First-principles data

Crystal, Space group, Case, Method, Remark, Average electron effective mass [m0], measured
ZnTe, P63mc, -, PBE+D3(BJ), -, 0.09, ZnTe (F-43m): electron mass = 0.13 m_e
ordered In₀.₅Ga₀.₅P, "P4̄m2, no. 115", same cell size and shape as InAlP₂, WC, -, 0.07, "In0.5Ga0.5P (alloy, F-43m): electron mass = 0.092 m_e (film, optically detected cyclotron resonance)"
lithium bismuthate, "R3̄c, no. 167", -, r²SCAN, -, 0.56, -
HfNiSi, F-43m, -, rSCAN, -, 0.64, -
vacancy-ordered double perovskite rubidium hexachlorostannate(IV), -, uniaxially strained by +3% along [110], PBEsol, -, 0.49, -
K2O6BrCl, R3m, +2.4% uniaxial strain along [1-100], PBEsol, -, 0.98, -
rutile-type calcium dibromide, -, uniaxially strained by +1% along [110], PBE, -, 0.74, -
LiCuIn₂Se₄, "I4̄, no. 82", ε_biax = -1.5% in the (001) plane, PBEsol, -, 0.07, -
TiSiC2, P3m1, -, rSCAN, doubtful, 0.94, -
BiSbS₃, -, two-dimensional structure, PBE, -, 0.18, -
ordered WSe₀.₅Te₁.₅, "P3̄m1, no. 164", -, PBE, -, 0.53, -
ordered Sn₀.₇₅Si₀.₂₅O₂, "C2/m, no. 12", ε_biax = -0.5% in the (001) plane, r²SCAN, -, 0.26, -
zinc-blende CdSe, F-43m, -, r²SCAN, -, 0.09, "CdSe (F-43m): electron mass = 0.119 m_e (film, doped, 10.5 nm, 4.2 K, cyclotron resonance)"
Sc₂BiAlO₆, "R3, no. 146", same cell size and shape as Sc₂InAlO₆, LDA, -, 0.78, -
tungsten(IV) sulfide, -, "two-dimensional structure, biaxially strained in plane by -1%", GFN1-xTB (tight binding), -, 0.42, -
WMo₃S₆Se₂, "Cm, no. 8", -, TASK, -, 0.67, -
InSe, -, "sheet, +4% uniaxial strain along a shortest lattice vector, other dimensions held", LDA (VWN), -, 0.33, -
ordered AlP₀.₅As₀.₅, "R3m, no. 160", -, PBEsol, -, 0.31, -
MgSiN2, R3m, -, rSCAN, -, 0.29, -
α-divanadium pentoxide, -, ε_biax = -2.4% in the (001) plane, r²SCAN, -, 3.32, -
TiWO₅, "I4mm, no. 107", -, LDA, doubtful, 0.35, -
Ta₃NbN₄O₄, "Cm, no. 8", -, LDA, doubtful, 1.23, -
ordered Ga₀.₂₅Al₀.₇₅N, "Pm, no. 6", -, PBE, -, 0.27, -
InGa₂AlO₆, "Cm, no. 8", -, PBE, -, 0.25, -